Calculated properties

* Mn3Fe (space group Immm): r2SCAN largest spin moment within a sphere 3.30 μB
* MnO4PRb (space group P21): r2SCAN+U largest spin moment within a sphere 4.10 μB, mean spin splitting in the top 1 eV of filled states 0.012 eV, mean spin splitting in the bottom 1 eV of empty states 0.003 eV, best other order less best altermagnet 0.1 meV per magnetic atom [expt.: ordered moment 4.21 μB (for Mn, 2 K, neutron powder diffraction)]